At the SevenNet-0 (machine-learned potential) level, orthorhombic AlO₆Pb₂Ta (Pmm2, orthorhombic) (remark: without LO-TO splitting) shows a highest-frequency Γ mode without LO–TO splitting of 677 cm-1.
At the PBEsol level, tetragonal Ba₂H₄Pt (I4/mmm, tetragonal) (remark: without LO-TO splitting) shows a highest-frequency Γ mode without LO–TO splitting of 1967 cm-1.
At the r2SCAN+D3(BJ)-ATM level, tetragonal O₈SiSnZn₄ (I4̄, tetragonal) (remark: without LO-TO splitting) shows a highest-frequency Γ mode without LO–TO splitting of 874 cm-1.
According to PET-OMAD-S (machine-learned potential), tetragonal CuO (P4₂/mmc, tetragonal) (remark: without LO-TO splitting) has a highest-frequency Γ mode without LO–TO splitting of 528 cm-1. When CuO (monoclinic tenorite, C2/c) is measured, the highest zone-centre phonon is 633.5 cm⁻¹ (powder, in situ Raman).
At the PBEsol level, zinc-blende InN (under biaxial strain of +1.2% in the (001) plane) (remark: without LO-TO splitting) shows a highest-frequency Γ mode without LO–TO splitting of 450 cm-1. As measured, InN (F-43m) has a highest zone-centre phonon of 457 cm⁻¹ (film, Raman scattering).
At the PBEsol level, rhombohedral Cr₃MnTa₂ (R3̄m, rhombohedral) (remark: without LO-TO splitting) shows a highest-frequency Γ mode without LO–TO splitting of 404 cm-1.
At the MACE-MPA-0 (machine-learned potential) level, orthorhombic Pb₂S₃Zn (Immm, orthorhombic) (remark: without LO-TO splitting) shows a highest-frequency Γ mode without LO–TO splitting of 228 cm-1.
According to PBEsol, tetragonal AuLa₂Sc (P4mm, tetragonal) (remark: without LO-TO splitting) has a highest-frequency Γ mode without LO–TO splitting of 163 cm-1.
At the PBEsol level, tetragonal AsHfP (P4/nmm, tetragonal) (remark: without LO-TO splitting) shows a highest-frequency Γ mode without LO–TO splitting of 331 cm-1.
According to GFN1-xTB (tight binding), trigonal AsB₄N₂P (P3m1, trigonal) (at 12 gigapascals) (remark: without LO-TO splitting) has a highest-frequency Γ mode without LO–TO splitting of 1027 cm-1.
At the Stillinger-Weber (force field) level, rhombohedral Hg₂S₅Zn₃ (R3m, rhombohedral) (remark: without LO-TO splitting) shows a highest-frequency Γ mode without LO–TO splitting of 454 cm-1.
According to BEEF-vdW, cubic IrTa₃ (Pm3̄n, cubic) (remark: without LO-TO splitting) has a highest-frequency Γ mode without LO–TO splitting of 272 cm-1.
At the PBEsol level, ZnAl2Se4 (P-42m) (remark: without LO-TO splitting) shows a highest-frequency Γ mode without LO–TO splitting of 403 cm-1.
At the PET-OMat-S (machine-learned potential) level, trigonal AsCuS (P3̄m1, trigonal) (lattice parameters set to CuAsSe values) (remark: without LO-TO splitting) shows a highest-frequency Γ mode without LO–TO splitting of 322 cm-1.
At the r2SCAN level, cubic AuCdSn (F4̄3m, cubic) (lattice parameters set to AgAuSn values) (remark: without LO-TO splitting) shows a highest-frequency Γ mode without LO–TO splitting of 136 cm-1.
According to PET-OMat-S (machine-learned potential), NaAgF6 (R-3m) (at 1.5 GPa) (remark: without LO-TO splitting) has a highest-frequency Γ mode without LO–TO splitting of 596 cm-1.
At the HSE06 level, ReB2-type RuB2 (P63/mmc) (+1% uniaxial strain along [0001]) (remark: without LO-TO splitting) shows a highest-frequency Γ mode without LO–TO splitting of 721 cm-1.
At the PBEsol level, Cs3RbNa2Sb2 (P3m1) (remark: without LO-TO splitting) shows a highest-frequency Γ mode without LO–TO splitting of 135 cm-1.
At the HSE06 level, hcp Cd (P63/mmc) (-2.25% uniaxial strain along [11-20], other dimensions held) (remark: without LO-TO splitting) shows a highest-frequency Γ mode without LO–TO splitting of 108 cm-1.
According to PBEsol, tetragonal Ag₂BGaO₄ (I4̄, tetragonal) (remark: without LO-TO splitting) has a highest-frequency Γ mode without LO–TO splitting of 856 cm-1.
According to PBEsol, orthorhombic O₂Ti₃VZr₂ (Imm2, orthorhombic) (under uniaxial strain of -1.2% in the [010] direction) (remark: without LO-TO splitting) has a highest-frequency Γ mode without LO–TO splitting of 549 cm-1.
At the r2SCAN+D3(BJ) level, cubic O₂Sr (Pa3̄, cubic) (remark: without LO-TO splitting) shows a highest-frequency Γ mode without LO–TO splitting of 886 cm-1. In the lab, O2Sr (I4/mmm) shows a highest zone-centre phonon of 865 cm⁻¹ (powder, Raman).
According to SevenNet-0 (machine-learned potential), tetragonal Ag₅SbY (P4/mmm, tetragonal) (remark: doubtful: it relaxed to a cell whose proportions differ from the given one's by over 8%; without LO-TO splitting) has a highest-frequency Γ mode without LO–TO splitting of 155 cm-1.
At the PBEsol level, PbMg4SeTe4 (I4/mmm) (at 4 GPa) (remark: without LO-TO splitting) shows a highest-frequency Γ mode without LO–TO splitting of 243 cm-1.
According to PBEsol, TaAu5 (C2/m) (remark: without LO-TO splitting) has a highest-frequency Γ mode without LO–TO splitting of 162 cm-1.
According to HSE06, tetragonal Hg₂In₂Sr (I4/mmm, tetragonal) (remark: without LO-TO splitting) has a highest-frequency Γ mode without LO–TO splitting of 123 cm-1.
According to MACE-MPA-0 (machine-learned potential), Sc3As2S (P-3m1) (remark: without LO-TO splitting) has a highest-frequency Γ mode without LO–TO splitting of 261 cm-1.
At the PET-OMat-S (machine-learned potential) level, Sn3SSe2 (C2/c) (on the lattice of Pb3SSe2) (remark: without LO-TO splitting) shows a highest-frequency Γ mode without LO–TO splitting of 151 cm-1.
At the PET-MAD-S 1.6 (machine-learned potential) level, orthorhombic HfIn₅ (Cmmm, orthorhombic) (remark: without LO-TO splitting) shows a highest-frequency Γ mode without LO–TO splitting of 155 cm-1.
According to r2SCAN, Ba2AlTaO6 (Fm-3m) (at 15 GPa) (remark: without LO-TO splitting) has a highest-frequency Γ mode without LO–TO splitting of 865 cm-1.
At the r2SCAN level, orthorhombic FH₂K₃ (Immm, orthorhombic) (remark: without LO-TO splitting) shows a highest-frequency Γ mode without LO–TO splitting of 707 cm-1.
According to PBEsol, trigonal F₆FeInSr (P3m1, trigonal) (lattice parameters set to BaInFeF₆ values) (remark: without LO-TO splitting) has a highest-frequency Γ mode without LO–TO splitting of 478 cm-1.